Computed values

PBE run on orthorhombic MgZrCl3 (Cmcm, No. 63) (remark: doubtful: a missing or small moment may come from starting with too little spin, or none) finished: volume = 21.2 Å³/atom
WC run on InAlSe3 (R-3) finished: volume = 23.4 Å³/atom
Stillinger-Weber (force field) run on trigonal Cd2Zn6S7Se (P3m1, No. 156), +1.6% biaxial strain in the (0001) plane finished: volume = 21.7 Å³/atom
LDA run on CuAu-type NiPt (remark: doubtful) finished: volume = 12.4 Å³/atom
rigid-ion Morse (force field) run on monoclinic MgZnSi2O6 (C2/c, No. 15) finished: volume = 11.1 Å³/atom
LDA run on PbTiCSe (P3m1) finished: volume = 19.7 Å³/atom
PET-OMat-S+D3(BJ) (machine-learned potential) run on orthorhombic In3GaSbAs3 (Pmm2, No. 25), +2% biaxial strain in the (001) plane finished: volume = 29.1 Å³/atom
r2SCAN+D3(BJ) run on monoclinic W2Mo2S3Se5 (Cm, No. 8), +1% biaxial strain in the (100) plane finished: volume = 19.8 Å³/atom
SevenNet-l3i5 (machine-learned potential) run on orthorhombic CoAs (Pnma, No. 62), -3% biaxial strain in the (001) plane finished: volume = 13.2 Å³/atom; vs measured: unstrained CoAs (Pnma): volume 13.52 Å³/atom (diffraction)
PBEsol run on hexagonal Dy2O3 finished: volume = 13.2 Å³/atom; vs measured: Dy2O3 (Ia-3): volume 15.01 Å³/atom (diffraction)
LDA run on Sr2HfZrO6 (P4/mmm) finished: volume = 13.6 Å³/atom
PBE run on NbAlN2 (P-3m1), +1.2% biaxial strain in the (0001) plane finished: volume = 10.0 Å³/atom
PBEsol run on trigonal In2AuCl3 (P-3m1, No. 164) finished: volume = 26.2 Å³/atom
PET-OMAD-S (machine-learned potential) run on monoclinic HfTi3O8 (C2/m, No. 12), +3% biaxial strain in the (100) plane finished: volume = 11.1 Å³/atom
r2SCAN+rVV10 run on trigonal K2PtC2 (P-3m1, No. 164) finished: volume = 23.3 Å³/atom
GFN1-xTB (tight binding) run on cubic Al4AsP3 (P-43m, No. 215), +0.75% biaxial strain in the (111) plane finished: volume = 21.7 Å³/atom